First-principles data

Compound & Symmetry & System & measured & Method & Remark & Result \\
\hline
ordered Mg2.5Cd2.5Y & Pmma & 2/2 superlattice & - & vdW-DF2 & doubtful: it includes the strain energy of another functional's geometry & formation energy -0.1 eV per atom \\
HgInGaS4 & P2 & 2 + 2 superlattice & - & GGA-PBEsol & - & hole mass (harmonic mean over directions) 0.365 m_e \\
Ca2Ni3CuSi2 & P3m1 & - & - & HSE & - & density of states within about 0.4 eV of the Fermi level 0.380 states/eV per atom \\
Sn2ZnCdTe4 & P3m1 & 1/1 superlattice & - & r2SCAN+rVV10 & - & volume 35 Å³ per atom \\
LaSF & P4/nmm & - & - & GGA-PBEsol & - & formation energy -3.2 eV per atom \\
Mn2Co2Pt2AlGa & Pmn21 & 2/2 superlattice & - & PET-OMat-S (machine-learned potential) & - & volume 13 Å³ per atom \\
Co2PtPdCuSi & P-4m2 & 2 + 2 superlattice & - & GGA-PBEsol & - & density 10.19 g/cm³; mean distance to the nearest neighbour 2.367 Å; lattice constant a 3.858 Å; lattice constant c 11.20 Å; mean distance from Si to its 8 nearest neighbours 2.357 Å; mean distance from Cu to its 8 nearest neighbours 2.410 Å \\
Zr2Si & P4/nmm & - & Zr2Si (I4/mcm): volume = 19.29 Å³/atom (diffraction) & PET-MAD-S 1.6 (machine-learned potential) & - & volume 20 Å³ per atom \\